DFT results

Formula; Symmetry; System; Method; Calculated energy gap [eV]; lab value
monoclinic Al₂GaInSb₄; #8; -; HSE06@PBE; 1.07; -
monoclinic lithium niobate; #15; -; HSEsol; 5.03; LiNbO3 (R3c): optical gap = 3.8 eV (single crystal, onset of fundamental absorption, approximate)
trigonal zinc silicon nitride; #156; -; RPBE; 0.70; -
tetragonal RuAlSc₂; #123; -; r²SCAN; 0.00; -
Ag2AlGaTe4; I-4; -; GGA-PBE; 0.57; -
Mo₂WS₆; -; atomically thin sheet; RPBE; 1.52; -
monoclinic Sn₂ZrS₆; #12; -; DFT-LDA; 0.50; -
rock-salt indium phosphide; -; (110) slab, film 9.8 angstroms in thickness; PBE+SOC; 0.00; bulk InP (zincblende, F-43m): band gap = 1.42 eV
gold; -; (110) surface slab, thickness t ≈ 13 Å; DFT-LDA; 0.00; -
wurtzite magnesium telluride; -; (101̄0) slab, film 12.0 angstroms in thickness; r²SCAN; 3.00; bulk MgTe (β, wurtzite, P63mc): band gap = 3.49 eV (direct)
ZnO; F-43m; (110) surface, 6.5 Å film; GGA-PBE; 1.36; bulk ZnO (zinc blende, F-43m): band gap = 3.27 eV
rhombohedral Hf₂N₂ClBr; #160; atomically thin sheet, 2L; DFT-LDA; 1.88; -